Formula  Symmetry  Functional  Remark  Result  measured
cubic PuFeK<sub>2</sub>O<sub>6</sub>  Fm-3m, #225  r2SCAN+U  -  electron density of states mass 8.0 m_e; effective density of conduction states at 300 K 5.7e+20 per cm³; distance to the next conduction band of its spin 0.00 eV; distance to the conduction bottom of the other spin 0.03 eV; hole mass 2.9 m_e; hole density of states mass 8.6 m_e  -
monoclinic PdAg<sub>2</sub>F<sub>8</sub>  P2<sub>1</sub>/c, #14  r2SCAN meta-GGA  -  mean Bader charge (Ag) 1.32 e; mean Bader charge (Pd) 1.90 e; mean Bader charge (F) -0.57 e  -
SmTl  P4/mmm  r2SCAN meta-GGA  -  volume 28 Å³/atom  volume = 27.63 Å³/atom (diffraction)
monoclinic MoGaO<sub>3</sub>  C2/c, #15  r2SCAN+U  -  mean Bader basin volume (Ga) 9.1 Å³; mean Bader basin volume (Mo) 13.1 Å³; mean Bader basin volume (O) 14.3 Å³  -
trigonal Ba<sub>3</sub>Ga<sub>3</sub>NbSi<sub>2</sub>O<sub>14</sub> (BNGS)  P321, #150  r2SCAN meta-GGA  -  distance to the next valence band 0.03 eV  -
tetragonal ZnAgZr<sub>2</sub>  P4/mmm, #123  r2SCAN meta-GGA  -  volume 19 Å³/atom  -
FeSCl7  P21/c  r2SCAN+U+rVV10  -  calculated least direct gap 2.75 eV  -
triclinic Mn<sub>2</sub>V<sub>3</sub>SbP<sub>6</sub>O<sub>24</sub>  P1, #1  r2SCAN+U shifted to the HSE06 gap  -  refractive index at 589 nm (at 24° from b) 1.71; refractive index at 589 nm (at 55° from c) 1.71; refractive index at 589 nm (at 23° from a) 1.75  -
monoclinic YB<sub>12</sub>H<sub>12</sub>  C2/c, #15  r2SCAN meta-GGA  elastically unstable  elastic constant (C46) -0.8 GPa  -
orthorhombic Al<sub>2</sub>Au<sub>3</sub>Ca  Pnma, #62  r2SCAN meta-GGA  -  resistivity times mean free path along worst axis 23.6 ×10⁻¹⁶ Ω m²  -
tetragonal AgPd<sub>6</sub>Cr  P4/mmm, #123  r2SCAN meta-GGA  -  log moment slope with log volume 0.64; hydrostatic bulk modulus 164 GPa  -
tetragonal NbTa<sub>2</sub>Ti  P4/mmm, #123  r2SCAN meta-GGA  -  absorption of a small sphere in water (400 to 700 nm) 18 μm²/μm³; absorption of a small sphere in water (700 to 1350 nm) 3.2 μm²/μm³  -
rhombohedral Zn<sub>8</sub>Ca<sub>3</sub>Sr  R3m, #160  r2SCAN meta-GGA  -  reflectance (450 nm) 73 %; reflectance (550 nm) 69 %; reflectance (633 nm) 82 %; reflectance (650 nm) 83 %  -
orthorhombic Y<sub>2</sub>LaSb<sub>3</sub>  Immm, #71  r2SCAN+rVV10  -  energy of formation -1.4 eV/atom  -
monoclinic V<sub>4</sub>YCa<sub>3</sub>O<sub>12</sub>  Pm, #6  r2SCAN+U  -  mean Bader basin volume (Ca) 11.1 Å³; mean Bader basin volume (Y) 12.0 Å³; mean Bader basin volume (V) 6.9 Å³; mean Bader basin volume (O) 12.0 Å³  -
tetragonal Cu<sub>2</sub>RuY<sub>3</sub>  P4/mmm, #123  r2SCAN meta-GGA  -  mean Bader charge (Y) 1.51 e; mean Bader charge (Ru) -1.80 e; mean Bader charge (Cu) -1.37 e  -